Calculated properties

Compound	Symmetry	Case	Functional	Remark	Highest zone-center phonon [cm-1]	measured
Cd4Zn2SeS3Te2	C2	-4.5% biaxial strain in the (001) plane	HSE	without LO-TO splitting	298	-
Pt3Au2Cu	P-3m1	-	SevenNet-l3i5 (machine-learned potential)	without LO-TO splitting	223	-
V2MoCr	Fm-3m	-0.75% uniaxial strain parallel to [110]	HSE	without LO-TO splitting	324	-
Na2LiRhH6	P-3m1	under biaxial strain of +0.8% in the (0001) plane	GGA-PBEsol	without LO-TO splitting	1892	-
NaTl2InBr4	P2/m	-	r²SCAN	without LO-TO splitting	118	-
CoPdGe4	R-3m	-	r²SCAN	without LO-TO splitting	247	-
Ag2ZnBr4	I-4	-	DFT-LDA	without LO-TO splitting	226	-
TaCoCu4	F-43m	-	PET-OMat-S (machine-learned potential)	without LO-TO splitting	405	-
scheelite zirconium orthogermanate	-	(100) in-plane biaxial strain of +1.6%, no out-of-plane cell relaxation	rigid-ion Morse (force field)	without LO-TO splitting	873	unstrained ZrGeO4 (I41/a): highest zone-centre phonon = 802 cm⁻¹ (powder, Raman spectroscopy)
Hf4PtCu	P4/mmm	-	r²SCAN	without LO-TO splitting	175	-
SrCu2	I41/amd	-	PET-MAD-S 1.6 (machine-learned potential)	without LO-TO splitting	194	-
CsKH2S2	Pm	-	PET-OMat-S (machine-learned potential)	without LO-TO splitting	2599	-
Nb3W2Mo	P2/m	-	PET-OMat-S (machine-learned potential)	without LO-TO splitting	232	-
Al5P3Sb2	I-4m2	-	BEEF-vdW	without LO-TO splitting	418	-
In3AlPAs3	R3m	-	DFT-LDA	without LO-TO splitting	363	-
LaCoZnGa2	I-4m2	-	HSEsol	without LO-TO splitting	215	-
spinel zinc gallium oxide	Fd-3m	-	GFN1-xTB (tight binding)	without LO-TO splitting	508	highest zone-centre phonon = 706 cm⁻¹ (powder, Raman)
AgAlSe2	P3m1	-	r²SCAN	without LO-TO splitting	362	-
CuCo2Al3	P4/mmm	cell parameters taken from AgCo2Al3	HSE	without LO-TO splitting	370	-
MgHg2Te3	Cmc21	-	HSE	without LO-TO splitting	246	-
BaAuO2	C2/m	-	PET-OMAD-S (machine-learned potential)	without LO-TO splitting	574	-
hexagonal barium dibromide	P-62m	+3% uniaxial strain parallel to [1-100]	GGA-PBEsol	without LO-TO splitting	137	-
2H-TaSe2	P63/mmc	+1.6% uniaxial strain along [1-100]	HSE06+D3(BJ)	without LO-TO splitting	282	-
TaW2MoP4	P3m1	-	PET-OMAD-S (machine-learned potential)	without LO-TO splitting	439	-